Simulation summary

formula; space group; case; functional; result; expt.
β-silicon nitride; P6₃/m; [0001] axis strained by +2%, remaining dimensions unchanged; PBEsol; "lowest optical phonon frequency at Γ (imaginary shown as negative) 172.3 cm-1; mean high-frequency relative permittivity 4.344"; unstrained Si3N4 (P63/m): electronic permittivity 4
Cr₂Te₃ (chromium(III) telluride); R3̄; [0001] axis strained uniaxially by +1.2%; SevenNet-l3i5 (machine-learned potential); cell volume per atom 25 Å³/atom; unstrained Cr2Te3 (P-31c): volume 24.27 Å³/atom (diffraction)
corundum-type V2O3; R-3c; -1% uniaxial strain along [1-100]; PET-OMat-S (machine-learned potential); "ΔE vs. the undeformed cell 0.560 meV per atom; σ_uniaxial (tensile > 0) -1.722 GPa"; -
Al₂NiRu; Cmmm; -; PBEsol; D(E) averaged from about 0.4 eV below to about 0.4 eV above EF 0.277 states/eV per atom; -
niccolite (nickel arsenide); -; under biaxial strain of -2% in the (0001) plane; MACE-MPA-0 (machine-learned potential); lowest optical phonon frequency at Γ (imaginary shown as negative) 105.9 cm-1; -
Mg₂CaSb₂; P3̄m1; -; GW (G0W0@PBEsol); computed energy gap 1.4 eV; -
SmNiFeIn2; I-4m2; -; PBEsol; cell volume per atom 20 Å³/atom; -
Sn₂Si₄C₃Ge₃; P3m1; -; PBEsol; D(E) averaged from about 0.4 eV below to about 0.4 eV above EF 0.174 states/eV per atom; -
AuCo₃Na₂; P6₃/mmc; -; PBE; cell volume per atom 16 Å³/atom; -
zinc-blende ZnTe; -; (110) plane strained biaxially by +1.5%, remaining dimensions unchanged; PBEsol; "ΔE vs. the undeformed cell 4.532 meV per atom; mean in-plane stress (negative in compression) 1.677 GPa"; -
NbHf₅N₆; C2/m; under biaxial strain of -0.75% in the (001) plane; PET-OMat-S (machine-learned potential); "ΔE vs. the undeformed cell 1.713 meV per atom; mean in-plane stress (negative in compression) -3.190 GPa"; -
orthorhombic silicon disulfide; Ibam; -; GW (G0W0@PBE); computed energy gap 4.4 eV; -